Calculated properties

At the WC level, Mo5Ti in Cmmm shows a near-Fermi-level density of states (DOS, window half-width ≈ 0.2 eV) of 0.478 states/eV per atom.

At the HSE12s level, Pt3Ni4Sn in C2/m shows a near-Fermi-level density of states (DOS, window half-width ≈ 0.2 eV) of 0.574 states/eV per atom.

According to HSE, AuPt4Hf5 in P4/mmm has a near-Fermi-level density of states (DOS, window half-width ≈ 0.2 eV) of 0.632 states/eV per atom.

At the LDA (VWN) level, rock-salt InSb in Fm-3m (at 1 GPa) shows a near-Fermi-level density of states (DOS, window half-width ≈ 0.2 eV) of 0.631 states/eV per atom and a mean magnitude of the group velocity on the Fermi surface of 10.06 10⁵ m/s.

According to HSE, Ga2In2MgSr in P-3m1 has a near-Fermi-level density of states (DOS, window half-width ≈ 0.2 eV) of 0.381 states/eV per atom.

At the GGA-PBEsol level, Mo5Ta2 in C2/m shows a near-Fermi-level density of states (DOS, window half-width ≈ 0.2 eV) of 0.491 states/eV per atom.

According to HSE, CrNiPd6 in P4/mmm (remark: not the ground state) has a near-Fermi-level density of states (DOS, window half-width ≈ 0.2 eV) of 0.780 states/eV per atom, a spin polarization near EF of -12.31 % and a maximum site-projected spin moment of 3.648 Bohr magnetons.

According to rSCAN, palladium monosilicide (PdSi) in Pm-3m has a near-Fermi-level density of states (DOS, window half-width ≈ 0.2 eV) of 0.333 states/eV per atom and a mean magnitude of the group velocity on the Fermi surface of 9.525 10⁵ m/s.

According to HSE, Sc3AlO in Pm-3m has a near-Fermi-level density of states (DOS, window half-width ≈ 0.2 eV) of 0.482 states/eV per atom.

According to r²SCAN, NiPd3Ti2Ge3 in Amm2 has a near-Fermi-level density of states (DOS, window half-width ≈ 0.2 eV) of 0.858 states/eV per atom.

According to r²SCAN+SOC, InCu3 in Pmmn has a near-Fermi-level density of states (DOS, window half-width ≈ 0.2 eV) of 0.326 states/eV per atom.

At the HSE level, BaRu2Ga5 in Immm shows a near-Fermi-level density of states (DOS, window half-width ≈ 0.2 eV) of 0.356 states/eV per atom.

According to r²SCAN, Mg2CdHf in P4/mmm has a near-Fermi-level density of states (DOS, window half-width ≈ 0.2 eV) of 0.626 states/eV per atom and a mean magnitude of the group velocity on the Fermi surface of 4.822 10⁵ m/s.

According to OFR2, fct iron platinum (at 8 GPa) has a near-Fermi-level density of states (DOS, window half-width ≈ 0.2 eV) of 0.574 states/eV per atom, a mean magnitude of the group velocity on the Fermi surface of 5.521 10⁵ m/s, a spin polarization near EF of -36.02 % and a maximum site-projected spin moment of 2.899 Bohr magnetons. In the lab, FePt (P4/mmm) shows an ordered moment of 2.8 μB (for Fe, by neutron diffraction, on a bulk sample).

At the r²SCAN+rVV10 level, 1T-titanium diselenide (at 4 GPa, started as octahedral (1T)) shows a near-Fermi-level density of states (DOS, window half-width ≈ 0.2 eV) of 0.261 states/eV per atom and a mean magnitude of the group velocity on the Fermi surface of 3.920 10⁵ m/s.

At the OFR2 level, Sc2HfO in P63/mmc shows a near-Fermi-level density of states (DOS, window half-width ≈ 0.2 eV) of 0.807 states/eV per atom.